Compound	Symmetry	Case	Theory	Remark	Result	experimental value
zinc selenide (ZnSe)	-	ε_[110] = +2.4%, uniaxial	MACE-MPA-0 (machine-learned potential)	-	strain energy 2.906 meV atom⁻¹; σ_uniaxial (tensile > 0) 1.612 GPa	-
ordered Cs0.5Rb0.5Cl0.5I0.5	P4mm, #99	(001)-plane biaxial strain: -2.4%	GW (G0W0@LDA)	-	computed bandgap 6.32 eV	-
Ti5TaAl2C4	P3m1	+2.4% biaxial strain in the (0001) plane, other dimensions held	DFT-r2SCAN	-	density of states within about 0.4 eV of the Fermi energy 0.309 states/eV per atom; strain energy 19.76 meV atom⁻¹; direction-averaged in-plane stress σip (positive for tension) 10.03 GPa	-
lithium bismuthate (LiBiO3)	R-3c, #167	at 7.5 GPa	revTPSS	-	electron effective mass m* 0.51 mₑ	-
SrBaRu2O6	Fm-3m	at 8 GPa	DFT-PBE	doubtful	density of states within about 0.2 eV of the Fermi energy 0.489 states/eV per atom	-
sodium cobalt oxide (NaCoO2)	P-3m1, #164	-	DFT-PBE	-	E − E(R-3m) 47.46 meV atom⁻¹	-
Mn6AlBSb	P-6, #174	ferromagnetic	DFT-PBE	-	ΔHf -0.04 eV per atom	-
monoclinic lanthanum tantalate	P21/c, #14	-	DFT-PBE	-	mean atomic volume 14.0 Å^3/atom	volume 13.58 Å³/atom (diffraction)